Formula; Space group; System; Method; Remark; Result; experimental value
nitrogen (N); P6_3/mmc, #194; (0001) plane strained biaxially by -2%; HSE06+D3; doubtful: two programs disagree under rev-vdW-DF2; lattice constant c 7.508 Å; unstrained N (β, hexagonal, P63/mmc): a = 4.039, c = 6.67 Å (35 K)
CuAgSb2N4; I-4, #82; -; r2SCAN meta-GGA; doubtful; "lattice constant c 9.314 Å; mean distance from the Sb site to its 4 nearest neighbours 2.021 Å"; -
ordered RuSi0.75Ge0.25; R3, #146; [1-100] axis strained uniaxially by +1.2%; HSE06 hybrid DFT; -; "lattice constant c 8.228 Å; density 8.808 g/cm³; mean distance to the nearest neighbour 2.383 Å; shortest distance from Ge to its first shell of neighbours 2.403 Å; longest distance from Ge to its first shell of neighbours 2.976 Å; mean transverse strain -0.319 %"; -
CdCr2VO6; R3, #146; [11-20] axis strained uniaxially by +3%; r2SCAN meta-GGA; -; "lattice constant c 13.65 Å; density 5.734 g/cm³; longest distance from O to its first shell of neighbours 2.161 Å; mean transverse strain -0.964 %"; -
ordered WSe0.25Te1.75; P3m1, #156; -; r2SCAN+rVV10; doubtful: two programs disagree under rev-vdW-DF2; lattice constant c 28.23 Å; -
NbV4Rh5; P4/mmm; -1.2% uniaxial strain along [100]; r2SCAN meta-GGA; -; "lattice constant c 18.44 Å; density 9.760 g/cm³; mean distance to the nearest neighbour 2.636 Å; shortest distance from Nb to its first shell of neighbours 2.717 Å; longest distance from Nb to its first shell of neighbours 2.821 Å; mean transverse strain 0.318 %"; -
Ba3Y4O9; R3; +2% biaxial strain in the (10-10) plane; DFT (PBEsol); -; "lattice constant c 25.79 Å; density 5.536 g/cm³; mean distance to the nearest neighbour 2.309 Å; shortest distance from O to its first shell of neighbours 2.192 Å; longest distance from O to its first shell of neighbours 2.468 Å; strain normal to the (10-10) plane -1.491 %"; unstrained Ba3Y4O9 (R3): a = 6.11, c = 25.187 Å (293 K, X-ray and neutron powder diffraction)
Sr3Sc2O7; I4/mmm, #139; -; r2SCAN meta-GGA; doubtful: two programs disagree under PBEsol; lattice constant c 20.80 Å; -
Sc4Ir3; R-3m, #166; [11-20] axis strained uniaxially by +0.5%; r2SCAN meta-GGA; -; "lattice constant c 22.04 Å; density 9.640 g/cm³; mean distance to the nearest neighbour 2.743 Å; shortest distance from Ir to its first shell of neighbours 2.733 Å; longest distance from Ir to its first shell of neighbours 2.796 Å; mean transverse strain -0.175 %"; -
V2GaC; P63/mmc; +2.4% biaxial strain in the (10-10) plane; r2SCAN meta-GGA; -; "lattice constant c 13.09 Å; density 6.252 g/cm³; mean distance to the nearest neighbour 2.188 Å; shortest distance from V to its first shell of neighbours 2.004 Å; longest distance from V to its first shell of neighbours 2.034 Å; strain normal to the (10-10) plane -1.301 %"; unstrained V2GaC (P63/mmc): a = 2.937, c = 12.875 Å (295 K, powder XRD), density 6.39 g/cm³ (theoretical density from lattice parameters)
CoAlSn; I4mm; -; DFT (PBEsol); doubtful; lattice constant c 8.447 Å; -
Al2NP; R3m, #160; (10-10) plane strained biaxially by -0.8%; r2SCAN+D3(BJ); -; "lattice constant c 17.16 Å; density 2.805 g/cm³; mean distance to the nearest neighbour 2.009 Å; shortest distance from N to its first shell of neighbours 1.882 Å; longest distance from N to its first shell of neighbours 2.063 Å; strain normal to the (10-10) plane 0.542 %"; -
TaTi2SiC4; P3m1, #156; (10-10) plane strained biaxially by -1.5%; r2SCAN meta-GGA; -; "lattice constant c 10.71 Å; density 5.868 g/cm³; mean distance to the nearest neighbour 1.967 Å; shortest distance from C to its first shell of neighbours 1.864 Å; longest distance from C to its first shell of neighbours 2.112 Å; strain normal to the (10-10) plane 1.304 %"; -
ordered K0.5Na0.5SrCl3; R3, #146; (10-10) plane strained biaxially by -2.4%; HSE06 hybrid DFT; -; "lattice constant c 19.27 Å; density 2.417 g/cm³; mean distance to the nearest neighbour 2.868 Å; shortest distance from Cl to its first shell of neighbours 2.822 Å; longest distance from Cl to its first shell of neighbours 3.240 Å; strain normal to the (10-10) plane 2.564 %"; -
MoCo3Si4; R3, #146; (10-10) plane strained biaxially by +1.5%; r2SCAN meta-GGA; -; "lattice constant c 8.138 Å; density 6.673 g/cm³; mean distance to the nearest neighbour 2.313 Å; shortest distance from Mo to its first shell of neighbours 2.405 Å; longest distance from Mo to its first shell of neighbours 2.849 Å; strain normal to the (10-10) plane -1.170 %"; -
KSnAs; P6_3mc, #186; (10-10) plane strained biaxially by +1%; r2SCAN meta-GGA; -; "lattice constant c 12.94 Å; density 4.009 g/cm³; mean distance to the nearest neighbour 2.924 Å; shortest distance from Sn to its first shell of neighbours 2.725 Å; longest distance from Sn to its first shell of neighbours 2.739 Å; strain normal to the (10-10) plane -0.544 %"; unstrained KSnAs (P63mc): a = 4.102, c = 12.816 Å (diffraction)
Li2SiWO6; R-3, #148; R-3-ordered, unlike-pair fraction 0%; r2SCAN meta-GGA; doubtful; lattice constant c 28.59 Å; -
ScCuPb; P-62m, #189; (10-10) plane strained biaxially by +0.8%; r2SCAN meta-GGA; -; "lattice constant c 4.413 Å; density 8.683 g/cm³; mean distance to the nearest neighbour 2.800 Å; shortest distance from Pb to its first shell of neighbours 2.701 Å; longest distance from Pb to its first shell of neighbours 2.991 Å; strain normal to the (10-10) plane -0.704 %"; -
WNi4; I4/m; +3% biaxial strain in the (110) plane; r2SCAN meta-GGA; -; "lattice constant c 3.623 Å; density 11.89 g/cm³; mean distance to the nearest neighbour 2.503 Å; shortest distance from W to its first shell of neighbours 2.507 Å; longest distance from W to its first shell of neighbours 2.592 Å; strain normal to the (110) plane -3.120 %"; unstrained WNi4 (β, D1a MoNi4-type, I4/m): a = 5.73, c = 3.533 Å
rutile SnO2; P42/mnm; -1.5% biaxial strain in the (100) plane; HSE06 hybrid DFT; -; "lattice constant c 3.141 Å; density 7.020 g/cm³; mean distance to the nearest neighbour 2.046 Å; shortest distance from Sn to its first shell of neighbours 2.046 Å; longest distance from Sn to its first shell of neighbours 2.060 Å; strain normal to the (100) plane 1.920 %"; "unstrained SnO2 (P42/mnm): a = 4.74, c = 3.187 Å (powder, room-temperature XRD); unstrained SnO2 (cassiterite, tetragonal, P42/mnm): density 6.992 g/cm³ (X-ray)"
magnesium telluride (MgTe); P-3m1, #164; -; rev-vdW-DF2; doubtful; lattice constant c 7.026 Å; -
CsHgNO3Cl2; P63/mmc; -0.5% biaxial strain in the (10-10) plane; r2SCAN meta-GGA; -; "lattice constant c 11.36 Å; density 4.473 g/cm³; mean distance to the nearest neighbour 1.932 Å; shortest distance from Cl to its first shell of neighbours 2.313 Å; longest distance from Cl to its first shell of neighbours 2.313 Å; strain normal to the (10-10) plane 0.393 %"; -
MnFeGe2; P4/mmm; -1.5% biaxial strain in the (100) plane; DFT (PBEsol); -; "lattice constant c 5.674 Å; density 9.049 g/cm³; mean distance to the nearest neighbour 2.480 Å; shortest distance from Mn to its first shell of neighbours 2.482 Å; longest distance from Mn to its first shell of neighbours 2.482 Å; strain normal to the (100) plane 1.369 %"; -
Pb2ZnF6; I4/mmm, #139; -; HSE06 hybrid DFT; doubtful: two programs disagree under PBEsol; "lattice constant c 16.00 Å; mean distance from the Pb site to its 4 nearest neighbours 2.496 Å"; -